{"formula": "orthorhombic ZnHg2S2Se", "sg": "#36", "xc": "SOGGA11", "V/N [Å3/atom]": 27.2}
{"formula": "monoclinic SnAg2SbBi2", "sg": "#8", "xc": "r2SCAN", "V/N [Å3/atom]": 27.7}
{"formula": "HfZr6In", "sg": "Amm2", "case": "+0.8% uniaxial strain along [001]", "xc": "r2SCAN", "V/N [Å3/atom]": 22.9}
{"formula": "orthorhombic HfTa2VO8", "sg": "#21", "case": "P = 6 GPa", "xc": "PBEsol", "V/N [Å3/atom]": 12.3}
{"formula": "tetragonal Zn8In", "sg": "#139", "xc": "LDA", "V/N [Å3/atom]": 14.3}
{"formula": "rhombohedral TlFeCl6", "sg": "#148", "case": "ferromagnetic alignment", "xc": "PBEsol", "V/N [Å3/atom]": 23.2}
{"formula": "Cu4Zn3", "sg": "Immm", "case": "at 5 GPa", "xc": "HSE06", "V/N [Å3/atom]": 12.4}
{"formula": "cubic MnCo7", "sg": "#225", "case": "-1% (110) biaxial strain", "xc": "SevenNet-l3i5 (machine-learned potential)", "V/N [Å3/atom]": 10.2}
{"formula": "tetragonal SrPbBi2", "sg": "#123", "xc": "PET-OMAD-S (machine-learned potential)", "V/N [Å3/atom]": 30.8}
{"formula": "tetragonal LaOs2Cd2C", "sg": "#123", "xc": "HSE06", "V/N [Å3/atom]": 17.9}
{"formula": "cubic Rh4Co4Hg4Al3Ga", "sg": "#215", "case": "P = 1.5 GPa", "xc": "PET-OMat-S (machine-learned potential)", "V/N [Å3/atom]": 14.7}
{"formula": "cubic SrPtSn", "sg": "#198", "xc": "SG4", "V/N [Å3/atom]": 27.9, "expt.": "SrPtSn (Pnma): volume = 23.97 Å³/atom (diffraction)"}
{"formula": "rhombohedral CdSrPBr", "sg": "#160", "xc": "PET-OMat-S (machine-learned potential)", "V/N [Å3/atom]": 31.1}
{"formula": "orthorhombic TaSiC2", "sg": "#25", "xc": "LDA", "V/N [Å3/atom]": 11.2}
{"formula": "Au3Sn4", "sg": "R-3m", "xc": "HSE06", "V/N [Å3/atom]": 24.2}
{"formula": "tetragonal Zr4RuRh", "sg": "#123", "xc": "r2SCAN", "V/N [Å3/atom]": 19.1}